Simulation summary

PBE+D3(BJ) predicts that SnSeTe (space group #156) ([1-100] axis strained by -2.25%, remaining dimensions unchanged) has an electronic density of states near the Fermi level (within about 0.2 eV) of 0.495 states/eV per atom, a mean magnitude of the group velocity on the Fermi surface of 7.021 10⁵ m/s, a strain energy of 3.745 meV/atom and a tension-positive uniaxial stress of -1.987 GPa.

DFT (PBEsol) predicts that a sheet of GeSSe (remark: doubtful) has a conduction band minimum below the vacuum level of 5.88 eV.

PET-OMat-S (machine-learned potential) gives HfMoCSi (space group #160) a frequency of the lowest Γ-point optical mode (negative values denote imaginary frequencies) of 133.5 1/cm.

DFT (LDA) gives ordered Ge0.125Si0.875 (space group #146) (biaxially strained by -3% in the (0001) plane) an electronic density of states near the Fermi level (within about 0.2 eV) of 0.149 states/eV per atom.

DFT (PBE) gives BaCaHf2O6 (space group Pmm2) an electron effective mass of 0.65 m0.

LDA (VWN) gives Hf3S4Se2 (space group #156) a directionally averaged hole effective mass (harmonic mean) of 0.278 m0.

In experiments on unstrained Ga0.5In0.5As (alloy, F-43m), the band gap is 0.75 eV. DFT (r2SCAN) gives InGaAs2 (space group P3m1) (-1.6% biaxial strain in the (0001) plane) a calculated VBM–CBM gap of 0.21 eV.

As measured, ZnAl2S4 (Fd-3m) has a volume of 17.88 Å³/atom (diffraction). DFT (PBE) predicts that ZnAl2S4 (space group Fd-3m) has an atomic volume of 18.3 Å3/atom.